DFT results

compound & space group & system & functional & remark & computed band gap [eV] & observed \\
\hline
AgAuP2O4 & Pm & 2 + 2 superlattice & rev-vdW-DF2 & doubtful: the gap is so narrow that the bands may be crossed or inverted & 0.14 & - \\
CrW3 & Immm & - & rSCAN & - & 0.00 & - \\
ScPtPdCd & I-4m2 & - & PBEsol+DMFT & - & 0.00 & - \\
Zr$_{2}$FeZn & P4/mmm & - & MS1 & - & 0.00 & - \\
Ga$_{2}$VPO$_{8}$ & P-4 & 1 + 1 superlattice & DSH & - & 8.20 & - \\
Gd$_{3}$InO & Pm-3m & - & PBEsol+SOC & - & 0.00 & - \\
AgAuIn$_{2}$ & P2$_{1}$/c & 2 + 2 superlattice & HSE12s+SOC & - & 0.00 & - \\
Cs$_{2}$CaMgSb$_{2}$ & P-4m2 & - & hybrid DFT (HSE06) & - & 1.74 & - \\
CaCoRuSiGe & P4mm & 1 + 1 superlattice & hybrid DFT (HSE06) & - & 0.00 & - \\
In2SbAs & P4/nmm & 2 + 2 superlattice & DFT-PBEsol & - & 0.00 & InAs0.50Sb0.50 (alloy, zinc blende, F-43m): band gap = 0.11 eV (film, 5 K, magneto-infrared transmission) \\
cubic antiperovskite Sr$_{3}$SnO & - & - & B1WC & doubtful: the run may have ended in a false, metastable or unconverged electronic or spin state & 0.00 & - \\
AlSiP & P3m1 & - & hybrid DFT (HSE06) & - & 1.68 & - \\
LiLa$_{2}$AuO$_{2}$Te$_{2}$ & P-4m2 & - & hybrid DFT (HSE06) & - & 2.14 & - \\
NbTaCo$_{3}$Ag & R3m & - & hybrid DFT (HSE06) & - & 0.00 & - \\
MgZnPN$_{3}$ & Cm & 1 + 1 superlattice & DFT (r2SCAN) & - & 3.37 & - \\
TaNb$_{2}$Si$_{2}$ & P4/mbm & - & DFT-PBEsol & - & 0.00 & - \\
Cr$_{4}$In & I4/m & - & r2SCAN-L & not the ground state; doubtful & 0.00 & - \\
ordered Ta$_{0.5}$Nb$_{0.5}$ & R-3m & - & DFT (r2SCAN) & - & 0.00 & - \\
Mg$_{2}$SiGeO$_{6}$ & C2/m & 1 + 1 superlattice & PBEsol0 & - & 6.32 & - \\
ordered Al$_{0.5}$In$_{0.5}$Se & P4/mmm & 1 + 1 superlattice & hybrid DFT (HSE06) & - & 0.00 & - \\
Sr$_{2}$LiAgIn$_{4}$Sn$_{2}$ & Amm2 & 1 + 1 superlattice & DFT-PBEsol & - & 0.00 & - \\
NiAl2 & Fm-3m & - & HSEsol & - & 0.00 & - \\
Ni3GeTe2 & - & sheet, two layers, turned 180°, Te over Ge & PBEsol+DMFT & - & 0.00 & - \\
AgAuO$_{2}$ & P2$_{1}$/m & 2 + 2 superlattice & HSE06+D3(BJ) & - & 0.49 & - \\
perovskite-type RbNbO$_{3}$ & Amm2 & - & GW (G₀W₀@r2SCAN) & - & 4.24 & - \\
rhombohedral perovskite KNbO$_{3}$ & - & - & SCAN0 & - & 4.96 & - \\
CrMoB & P4/mbm & 1 + 1 superlattice & hybrid DFT (HSE06) & - & 0.00 & - \\
CsNiS$_{2}$ & R-3m & - & hybrid DFT (HSE06) & - & 0.00 & - \\
Ba$_{4}$SbBiO & I4mm & - & WC & - & 0.57 & - \\
RhAl2 & Fm-3m & - & DFT (LDA) & - & 0.00 & - \\
Bi$_{2}$O$_{3}$ & P-3m1 & - & DD-r2SCANH & - & 2.16 & Bi2O3 (α, monoclinic, P21/c): band gap = 2.85 eV \\
In2AlGaSe6 & R3m & 2 + 2 superlattice & M06 & doubtful: differences from other cells or methods may come from unequal k-meshes, smearings or other settings & 2.08 & - \\